DFT results

We ran HSE06@PBE on the (110) surface of zircon-type LuPO4 in I41/amd (7.2 Å film) and found that its calculated band gap is 6.33 eV. When bulk LuPO4 (I41/amd) is measured, the optical gap is 8.6 eV (host exciton creation energy). When a sheet of β-GaSe in P63/mmc (2 layers) is calculated with HSE06@PBE, the calculated band gap is 2.23 eV. In experiments on GaSe (P63/mmc), the band gap is 3.5 eV (film, doped, 1 layer, 77 K, scanning tunnelling spectroscopy). We ran PBE+rVV10L on a sheet of W3MoSTe7 in Pm (1 layer) and found that its calculated band gap is 0.00 eV. We ran GGA-PBE on RhSb2Se8 in P-1 and found that its calculated band gap is 0.00 eV. We ran HSE06@PBE on a sheet of WSeS and found that its calculated band gap is 2.34 eV. We ran GGA-PBE on the (001) surface of rock-salt NaBr (5.9 Å film) and found that its calculated band gap is 4.41 eV. As measured, bulk NaBr (Fm-3m) has a band gap of 7.7 eV (single crystal). When the (010) surface of GaAlAsSb in Cm (8.4 Å film) is calculated with GGA-PBE, the calculated band gap is 1.01 eV. When a (001) film of CoAl5 (about 13 Å thick ({111} on the underlying cubic axes)) is calculated with r²SCAN, the calculated band gap is 0.00 eV. When chalcopyrite ZnSiAs2 in I-42d is calculated with rSCAN, the calculated band gap is 1.40 eV. Experiment gives it a band gap of 1.74 eV. We ran PW91 on the (11-20) surface of Ga2AlP3 in P3m1 (3.8 Å film) and found that its calculated band gap is 1.98 eV. When the (001) surface of stishovite (SiO2) in P42/mnm (6.7 Å film) is calculated with r²SCAN, the calculated band gap is 3.00 eV. Measurements on bulk SiO2 (P42/mnm) find an optical gap of 8.75 eV (single crystal, 290 K, optical absorption threshold). When SnSi3 in Fmm2 is calculated with r²SCAN, the calculated band gap is 0.29 eV. We ran GGA-PBEsol on HfSiZrTiO8 in Pmm2 and found that its calculated band gap is 2.98 eV. When the (100) surface of matlockite-type BaFI in P4/nmm (6.9 Å film) is calculated with HSE06@PBE, the calculated band gap is 4.09 eV. We ran RPBE on PdNiGeSi in Pmn21 and found that its calculated band gap is 0.00 eV. When the (10-10) surface of Ga3AlIn2N6 in P31m (14.8 Å film) is calculated with GGA-PBEsol, the calculated band gap is 1.24 eV. When the (11-20) surface of NaHFCl in R3m (10.2 Å film) is calculated with PBE0@PBE, the calculated band gap is 6.92 eV. When the (11-20) surface of ZnGeN2 in R3m (4.8 Å film) is calculated with HSE, the calculated band gap is 1.51 eV. When bulk ZnGeN2 (Pna21) is measured, the band gap is 3.2 eV (powder, diffuse reflectance at room temperature). We ran r²SCAN on the (11-20) surface of Ga5As4Sb in R3m (4.1 Å film) and found that its calculated band gap is 1.66 eV. We ran HSE06@PBE on a sheet of WMoS2Se2 in Pm (2 layers) and found that its calculated band gap is 1.35 eV. In experiments on WMoS2Se2 (alloy, P63/mmc), the optical gap is 1.74 eV (nanostructure, UV-Vis absorbance). When the (100) surface of Hf3Zr2TiN6 in C2/m (14.2 Å film) is calculated with GGA-PBEsol, the calculated band gap is 0.00 eV. When a sheet of Ta3Te5S is calculated with GGA-PBE, the calculated band gap is 0.00 eV. We ran GGA-PBEsol on MoGeSi in P21/m and found that its calculated band gap is 0.00 eV. When the (001) surface of MgCuAs in P4/nmm (6.2 Å film) is calculated with GGA-PBE, the calculated band gap is 0.00 eV.